When Ge4 La2 Mn1 Ni3 (P4̄m2) is calculated with AM05, the electronic density of states near the Fermi level (within about 0.2 eV) is 0.636 states/eV per atom and the largest single-site spin moment (m_max) is 3.076 μB. We ran AM05 on CoTaMo4 (Cmmm) and found that its net magnetic moment μ is 0.30 μB/atom. We ran PBEsol on AuNiF6 (P-3) and found that its atomic volume is 12.9 Å³/atom. When Zr4WMn5 (P4/mmm) (on the lattice of Ti4WMn5) is calculated with rev-vdW-DF2, the net magnetic moment μ is 0.07 μB/atom. We ran PET-MAD-S 1.6 (machine-learned potential) on Ag3 In1 Y4 (P4/mmm) and found that its min. optical phonon freq. at Γ (imag. as negative) is 46.47 cm⁻¹. When a two-dimensional (2D) nanosheet of S4 Se2 Sn3 (under an in-plane biaxial strain of +1.5%) is calculated with PBEsol, the m_h* (harmonic average over directions) is 0.413 m₀, the strain energy per atom is 4.523 meV atom⁻¹ and the average in-plane stress (tensile positive) is 1.223 N/m. When C1 Si6 V10 (P3̄1m) is calculated with PET-MAD-S 1.6 (machine-learned potential), the atomic volume is 12.3 Å³/atom. When Ba2 Cd1 S3 (Pnma) is calculated with PET-MAD-S 1.6 (machine-learned potential), the atomic volume is 28.4 Å³/atom. Experimentally, Ba2 Cd1 S3 (Pnma) has a volume of 27.77 Å³/atom (diffraction). We ran LDA on ScZn3AlO6 (R3m) (at 1.5 GPa) and found that its theoretical smallest valence-to-conduction band gap at the same k-point is 2.309 eV. When Ag1 Al1 Pt1 Rh1 (F4̄3m) is calculated with LDA, the electronic density of states near the Fermi level (within about 0.2 eV) is 0.616 states/eV per atom and the ⟨v_F⟩ is 4.245 10⁵ m/s. We ran LDA on Hf1 Pt1 Te8 Zr2 (P2/m) and found that its electronic density of states near the Fermi level (within about 0.4 eV) is 0.383 states/eV per atom. We ran PBEsol+D3 on MgGeP2 (I-42d) (+3% biaxial strain in the (001) plane, other dimensions held) and found that its m_h* (harmonic average over directions) is 0.251 m₀, its strain energy per atom is 18.61 meV atom⁻¹ and its average in-plane stress (tensile positive) is 4.383 GPa.